Calculated properties

With derived from r²SCAN and from harmonic phonons (PBEsol), we obtain for Cr<sub>2</sub>O<sub>6</sub>U (space group P-31m, trigonal) a harmonic heat capacity per volume at 298 K by PBEsol of 2.88 MJ/(m³·K).

Calculations on Mg<sub>4</sub>Rh<sub>2</sub>SnZn (space group P4/mmm, tetragonal) with r²SCAN+rVV10 yield a volume of 16.6 Å³/atom.

With DFT-r2SCAN, we obtain for BrH<sub>2</sub>ISr<sub>2</sub> (space group P4mm, tetragonal) an energy of formation of -1.48 eV/atom.

Calculations on LuYBi2O6 (space group R3) with DFT-r2SCAN yield an energy of formation of -2.53 eV/atom.

Calculations on Zr(SO4)(SeO3) (space group P3) with DFT-PBEsol yield a density of 3.19 g/cm³.

Calculations on 3R-indium monoselenide with G0W0 from r²SCAN yield a least direct gap by G0W0 from r2SCAN of 1.45 eV and an excess of the least direct gap over the band gap by G0W0 from r2SCAN of 0.00 eV. Measurements on InSe (R3m) find a smallest direct gap of 1.35 eV (rhombohedral).

With r²SCAN+D4, we obtain for arsenolite (arsenic trioxide) a volume of 16.6 Å³/atom. Experimentally, As4O6 (Fd-3m) has a volume of 16.98 Å³/atom (diffraction).

With DFT-r2SCAN, we obtain for B<sub>4</sub>NaNb (space group P6/mmm, hexagonal) a computed band gap of 0.00 eV.

Calculations on CuLiN<sub>2</sub>Sr<sub>2</sub> (space group C2/m, monoclinic) (temperature: 300, bands: hse06, carriers: holes, doping: 19) with perturbation theory (r²SCAN) yield an electronic permittivity, as AMSET was given it of 6.0.

With r²SCAN+rVV10, we obtain for tetragonal InTe (space group I4/mcm) a density of 6.28 g/cm³, an energy above competing phases of 67 meV/atom, a cohesive energy of 2.95 eV/atom and a states at Fermi level of 0.02 per eV per atom. In the lab, it shows a density of 6.29 g/cm³ (tetragonal).

With r²SCAN+rVV10, we obtain for ordered Ta<sub>1.5</sub>Nb<sub>1.5</sub>Te<sub>4</sub> (space group P-6, hexagonal) a highest plasma frequency of 2.97 eV and a ratio of the highest to the middle plasma frequency of 5.2.

With phonons at Γ and the response to a field (r²SCAN), we obtain for Li<sub>4</sub>MgS<sub>2</sub>Se (space group R3m, rhombohedral) (temperature: 300, bands: hse06, carriers: holes, doping: 19) a static permittivity, as AMSET was given it of 10.0 and a polar phonon's effective energy of 45 meV.